Simulation summary

Within harmonic phonons in HSE06 (as a correction to r2SCAN's), orthorhombic GaAsO$_{4}$ (#65) is found to have a lowest HSE06 optical phonon frequency at Γ (negative if imaginary) of 151 cm^-1, a maximum HSE06 phonon frequency at Γ (no NAC) of 851 cm^-1, an ω$_{min}$ of primitive-cell-doubling phonons (HSE06, negative if imaginary) of 97 cm^-1, a largest imaginary phonon frequency (HSE06, given as negative, 0 if none) of 0 cm^-1, a maximum phonon frequency (HSE06) of 888 cm^-1 and a HSE06 mean phonon frequency ⟨ω⟩ of 445 cm^-1.
The (01-13) face of trigonal Sn$_{5}$As$_{2}$Te$_{2}$ (#164) was studied in r2SCAN+rVV10, where its E$_{vac}$ − E$_{F}$ equals 4.1 eV.
TlLaS2 (R-3m) was studied in HSE06, where its calculated E$_{g}$^dir equals 3.20 eV.
tetragonal CErFe2Ge2 (P4/mmm, No. 123) was studied in r2SCAN, where its E$_{form}$ equals -0.2 eV atom⁻¹.
Sr2LaAlO5 (P21/c) was studied in HSE06, where its calculated E$_{g}$^dir equals 5.76 eV, its density equals 5.28 g cm⁻³ and its energy above the convex hull of competing phases equals 14 meV atom⁻¹.
triclinic CuPbTlSiO$_{4}$ (#2) was studied in r2SCAN+U, where its E$_{form}$ equals -1.8 eV atom⁻¹.
Within r2SCAN+rVV10, rhombohedral BN is found to have a volume of 9 Å^3/atom. In experiments on BN (F-43m), the volume is 5.91 Å³/atom (diffraction).
tetragonal HgMg$_{2}$Te$_{3}$ (#119) was studied in r2SCAN+rVV10, where its density equals 5.17 g cm⁻³ and its cohesive energy equals 2.71 eV atom⁻¹.
rhombohedral NdCrB$_{2}$O$_{6}$ (#148) (temperature: 300) was studied in Boltzmann equation in the hybrid HSE06 (remark: without scattering by spins), where its directionally averaged HSE06 κ$_{L}$ at 300 K equals 6.1 W/m-K, its HSE06 Boltzmann-transport lattice thermal conductivity κ$_{l}$ along the poorest-conducting direction at 300 K equals 5.06 W/m-K and its κ$_{L}$,max/κ$_{L}$,min at 300 K (HSE06, BTE) equals 1.30.
trigonal Al$_{2}$MgSi$_{4}$C$_{6}$ (#164) (carriers: holes) was studied in full matrix elements in PBEsol, on HSE06's bands, where its μ$_{p}$ (full-matrix-element calculation) equals 12 cm²/Vs.
Within PBEsol, Hf5Mo3O (P4/mmm) is found to have an E$_{form}$ of -0.6 eV atom⁻¹.
The (10-1) surface of PdSeS (Cc) was studied in r2SCAN+rVV10 (remark: may be polar), where its E$_{surf}$ equals 0.9 J/m².
rocksalt YTe (#225) (wavelength: 633, thickness: 10) was studied in PBEsol, for the best-conducting or the mean polarisation (remark: above a zero of ε1 at 2.12 eV that is too damped to count), where its lowest plasmon energy for the most conductive or the average polarisation equals 13.13 eV.
monoclinic FeAsO$_{4}$ (#13) was studied in r2SCAN+U, where its net spin moment equals 0.0 Bohr magnetons per atom.
Within r2SCAN, tetragonal MnMgS$_{2}$ (#115) is found to have a shear modulus G of 20 GPa and a Young's modulus E of 54 GPa.
Within G₀W₀@r2SCAN (with r2SCAN's spin-orbit coupling added), tetragonal SnGa$_{4}$Sb$_{2}$Se (#121) is found to have a calculated G0W0+SOC direct band gap of 0.49 eV and a calculated G0W0+SOC direct–fundamental gap difference of 0.00 eV.
rutile HfO2 (P42/mnm) was studied in r2SCAN0, where its calculated E$_{g}$^dir equals 6.85 eV, its density equals 9.37 g cm⁻³ and its energy above the convex hull of competing phases equals 42 meV atom⁻¹. Measurements on HfO2 (monoclinic, P21/c) find a smallest direct gap of 5.61 eV (powder, 300 K, diffuse reflectance). Measurements on HfO2 (tetragonal, P42/nmc) find a density of 10010 kg/m³, or 10.01 g/cm³.
Within r2SCAN, W2MoB6 (Cmcm) is found to have a volume of 10 Å^3/atom.
Within r2SCAN, tetragonal FeTi$_{4}$Sb$_{2}$ (#140) is found to have a max. atomic moment of 1.75 Bohr magnetons, a magnetisation μ$_{0M}$ of 0.00 T, a magnitude of the spin polarisation of the Fermi-level density of states of 0.00 % and a magnetic energy difference ΔE = E$_{other}$ − E$_{FM}$ (lowest-energy other order) of -31 meV per magnetic atom.
Within PBEsol, PbIn8O8 (Fm-3m) is found to have a density of 6.86 g cm⁻³, an energy above the convex hull of competing phases of 187 meV atom⁻¹ and a density of states at the Fermi level of 0.44 per eV per atom.
triclinic SnNH$_{3}$IF (#1) was studied in HSE06, where its calculated bandgap equals 3.8 eV.
Within HSE06, α-NbO$_{2}$ is found to have a calculated E$_{g}$^dir of 1.64 eV.
Within r2SCAN, the (010) face of orthorhombic ordered Sn$_{0.5}$Ge$_{0.5}$B$_{3}$ (#74) is found to have an E$_{vac}$ − E$_{F}$ of 3.9 eV.
Within Boltzmann equation in the hybrid HSE06, orthorhombic VCs$_{3}$O$_{4}$ (#62) (temperature: 300) is found to have a mode-averaged phonon linewidth normalized by frequency at 300 K with the HSE06 hybrid functional of 24.8 %.